Calculated properties

Calculations on cuprite-type silver oxide with MACE-MPA-0 (machine-learned potential) yield a formation energy per atom of -0.18 eV atom⁻¹. In the lab, it shows a formation enthalpy of -31.1 kJ/mol (298.15 K).
Calculations on Os2Se3Te in P3m1 with PBE+D3(BJ) yield a near-Fermi-level density of states (DOS, window half-width ≈ 0.2 eV) of 0.738 states/eV per atom.
With PBE, we obtain for MnZnSeS in P3m1 (ε_biax = +1.6% in the (0001) plane) a magnetic moment of 1.25 μB per atom.
Calculations on cuprite (cuprous oxide) (under biaxial strain of +2.4% in the (110) plane, other dimensions fixed) with PBEsol yield a mean nearest-neighbour distance of 1.862 Å, a minimum first-shell distance around O of 1.860 Å and a first-shell O bond distance (max.) of 1.864 Å.
With PBEsol, we obtain for Si3P4 in Fd-3m a mean atomic volume of 16.9 Å³ per atom.
Calculations on PdPtSi in F-43m with r2SCAN yield a near-Fermi-level density of states (DOS, window half-width ≈ 0.2 eV) of 0.441 states/eV per atom and a mean Fermi velocity ⟨v_F⟩ of 6.802 10⁵ m/s.
With PBEsol, we obtain for FeBi2ScO6 in R3 (+2.4% uniaxial deformation along [0001]) a calculated band gap of 0.86 eV.
With HSE06@PBE, we obtain for MoW3Se8 in P-6m2 (ε_biax = +1% in the (0001) plane) a calculated min. direct gap of 1.820 eV.
Calculations on wurtzite magnesium sulfide (wurtzite starting geometry) with TPSS (remark: doubtful: it includes the strain energy of another functional's geometry) yield an energy relative to the rock-salt phase of 66.99 meV atom⁻¹.
With optB88-vdW, we obtain for post-perovskite MgGeO3 in Cmcm a formation energy per atom of -2.21 eV atom⁻¹. In experiments on MgGeO3 (phase not stated), the formation enthalpy is -1208.3 kJ/mol (298 K).
With PBE, we obtain for AlAg2Co in P3m1 (remark: doubtful) a magnetic moment of 0.26 μB per atom.
Calculations on a sheet of SbOBr with revPBE yield a valence band maximum below the vacuum level of 6.43 eV.
Calculations on WTaS4 in P-6m2 (ε_biax = +1.5% in the (0001) plane) with r2SCAN+D3(BJ) yield a strain perpendicular to the (0001) plane of -0.419 %.
With PBE, we obtain for wurtzite MgO in P63mc an energy relative to the rock-salt phase of 71.99 meV atom⁻¹.
Calculations on NbVLi2S6 in R-3 with SevenNet-l3i5 (machine-learned potential) yield a mean atomic volume of 17.8 Å³ per atom.
With vdW-DF-cx, we obtain for NiNaRbF4 in I4mm (same cell size and shape as KNaNiF4) a largest on-site spin moment of 1.669 μ_B.
Calculations on CdSiSe2 in P-6m2 (-2% uniaxial deformation along [0001]) with PBEsol yield a calculated band gap of 0.00 eV.
With PBE, we obtain for potarite (HgPd) in P4/mmm a mean atomic volume of 18.1 Å³ per atom. When it is measured, the volume is 16.91 Å³/atom (diffraction).
With LDA, we obtain for cubic barium titanate a mean atomic volume of 12.4 Å³ per atom. Measurements on BaTiO3 (Pm-3m) find a volume of 13.14 Å³/atom (298 K, diffraction).
Calculations on SnAsGe2 in Pmm2 (P = 2 GPa) with PBEsol yield a unit-cell parameter a of 5.316 Å, a b lattice parameter of 5.341 Å, a unit-cell parameter c of 2.860 Å, a crystal density of 6.931 g cm⁻³, a mean nearest-neighbour distance of 2.733 Å and a minimum first-shell distance around Ge of 2.710 Å.
With PBEsol, we obtain for AlGaInSb3 in P3m1 (remark: doubtful) a C44 of 22.76 GPa, an isotropic Poisson ratio (VRH) of 0.289, an empirical-model Hv of 3.607 GPa, a speed of sound (longitudinal, polycrystalline) of 3.942 km/s, a transverse elastic wave velocity in the polycrystal of 2.147 km/s and a θ_D from the mean sound velocity of 227.4 K.
Calculations on VMoTiN3 in Imm2 with SCAN yield a near-Fermi-level density of states (DOS, window half-width ≈ 0.2 eV) of 0.609 states/eV per atom.
Calculations on SrAl2HfO6 in Imm2 with PBEsol (remark: doubtful: it includes the strain energy of another functional's geometry) yield a formation energy per atom of -3.18 eV atom⁻¹.
With r2SCAN+SOC, we obtain for Ti2ZrHfSi8 in Amm2 a near-Fermi-level density of states (DOS, window half-width ≈ 0.4 eV) of 0.243 states/eV per atom.